First-principles data

HSE06+D3 run on Ag2HfBr5Cl [Cm] finished: mean distance from Cl to its 3 nearest neighbours = 2.790 Å, mean distance from Br to its 3 nearest neighbours = 2.785 Å
r²SCAN run on Ir3Ge [No. 140] finished: density of states within about 0.2 eV of the Fermi level = 0.556 states/eV per atom, shear modulus (Hill average) = 120.0 GPa, Young's modulus (Hill average) = 318.4 GPa, elastic constant C11 = 469.1 GPa, elastic constant C12 = 211.6 GPa, elastic constant C13 = 223.1 GPa
GGA-PBEsol run on HfPd2Zn [P63/mmc] finished: phonon-limited resistivity at 300 K = 18.1 μΩ cm
PET-OMat-S (machine-learned potential) run on In2Ga2Al3Sb7 [No. 160] finished: elastic constant C44 = 20.72 GPa, Poisson's ratio (Hill average) = 0.269, Vickers hardness (empirical estimate) = 3.495 GPa, longitudinal speed of sound in a polycrystal = 3.894 km/s, transverse speed of sound in a polycrystal = 2.187 km/s, elastic Debye temperature = 228.4 K
r²SCAN run on Cs2Sr2PBi [No. 99], +3% biaxial strain in the (100) plane, other dimensions held (remark: doubtful) finished: mean electronic relative permittivity = 5.701, long-wavelength refractive index (mean over directions) = 2.388
GGA-PBEsol run on cadmium chloride [No. 122] finished: volume = 29.6 Å³/atom; vs experimental value: CdCl2 (R-3m): volume 24.94 Å³/atom (diffraction)
GGA-PBEsol run on scandium monoselenide [No. 186] (remark: doubtful: two programs disagree under PBEsol) finished: resistivity times mean free path, ρλ (along c) = 16.46 10⁻¹⁶ Ω m²
r²SCAN run on Sc3AlN4 [No. 12], +1.5% biaxial strain in the (001) plane, other dimensions held finished: energy relative to the unstrained cell = 7.555 meV/atom, mean in-plane stress, positive in tension = 7.664 GPa
r2SCAN+rVV10 run on Ca2PdNiZn [No. 44], -1.5% biaxial strain in the (001) plane finished: volume = 19.5 Å³/atom
HSE run on Cr2Mn3Al [No. 123], +1.5% biaxial strain in the (001) plane finished: density of states within about 0.2 eV of the Fermi level = 0.198 states/eV per atom, energy relative to the unstrained cell = 9.215 meV/atom, mean in-plane stress, positive in tension = 8.727 GPa
GGA-PBEsol run on Mo3N [No. 182] finished: energy of formation = -0.30 eV/atom
r²SCAN run on gamma′-TiNi3 finished: energy of formation = -0.45 eV/atom; vs experimental value: TiNi3 (P63/mmc): formation enthalpy -140.3 kJ/mol
r²SCAN run on NiCuAl2 [P-6m2] finished: resistivity times mean free path, ρλ (in the basal plane) = 10.64 10⁻¹⁶ Ω m², resistivity times mean free path, ρλ (along c) = 9.697 10⁻¹⁶ Ω m²
DSH run on NaMg2AlS4 [No. 121], +2.4% biaxial strain in the (100) plane finished: calculated band gap = 5.34 eV
r2SCAN+D3(BJ) run on sulfur trioxide [No. 14], +3% shear strain between [001] and [010] finished: lowest optical phonon at the zone centre (negative if imaginary) = 46.73 cm⁻¹
DFT-LDA run on Mg3N2 [R-3c] finished: energy of formation = -0.96 eV/atom; vs experimental value: Mg3N2 (Ia-3): formation enthalpy -461.1 kJ/mol (298 K)
PET-OMat-S+D3(BJ) (machine-learned potential) run on RbLi5Bi2 [No. 156] finished: bulk modulus = 18 GPa
MS-B86bl run on TiIrCuAl [No. 216] finished: volume = 14.0 Å³/atom
GGA-PBEsol run on In2SnGeSe4 [No. 10] finished: volume = 24.2 Å³/atom
HSE run on CuGe2As3 [No. 8] finished: density of states within about 0.4 eV of the Fermi level = 0.059 states/eV per atom
AM05 run on cubic BaTiO3 [Pm-3m] finished: highest zone-centre vibration of the computed cell = 743.3 cm⁻¹
r²SCAN run on In5PSb4 [No. 160] finished: energy of formation = -0.23 eV/atom
r²SCAN run on Ni3Zn2Al [No. 65] finished: energy of formation = -0.39 eV/atom
PET-OMat-S (machine-learned potential) run on LaGaSiN [No. 129] finished: volume = 18.1 Å³/atom